Task: estimate the r2SCAN meta-GGA result for Gd2LuPt2 (P4/mbm).
Answer: cell volume per atom 24 Å³ per atom

Q: What does GGA-PBE give for VOs (Pm-3m)?
A: The cell volume per atom is 14 Å³ per atom.

Q: What does HSE06 hybrid DFT give for Ba3Dy4O9 (R32)?
A: The cell volume per atom is 17 Å³ per atom.
In the lab, Ba3Dy4O9 (R3) shows a volume of 17.13 Å³/atom (diffraction).

Task: estimate the PBE0 result for CsHfF5 (Amm2).
Answer: cell volume per atom 25 Å³ per atom

Task: estimate the r2SCAN meta-GGA result for Li4SmHgTl4 (P4/m).
Answer: cell volume per atom 22 Å³ per atom

Task: estimate the r2SCAN+rVV10 result for Si2O3(OH)2·2H2O (Fdd2).
Answer: cell volume per atom 11 Å³ per atom

Q: What does HSEsol give for chalcopyrite CaGeN2?
A: The cell volume per atom is 13 Å³ per atom.

Task: estimate the optB86b-vdW result for KIrAs (P4/nmm).
Answer: cell volume per atom 27 Å³ per atom

Task: estimate the r2SCAN+D4 result for Ag2HgI4 (P-42m).
Answer: cell volume per atom 37 Å³ per atom
Experimentally, it has a volume of 36.41 Å³/atom (diffraction).

Q: What does r2SCAN meta-GGA give for B1 InSb?
A: The cell volume per atom is 28 Å³ per atom.
As measured, InSb (F-43m) has a volume of 33.85 Å³/atom (diffraction).

Task: estimate the r2SCAN meta-GGA result for K2TaO3F (I4mm).
Answer: cell volume per atom 15 Å³ per atom

Q: What does r2SCAN meta-GGA give for Y2CrMoO6 (P21/c)?
A: The cell volume per atom is 12 Å³ per atom.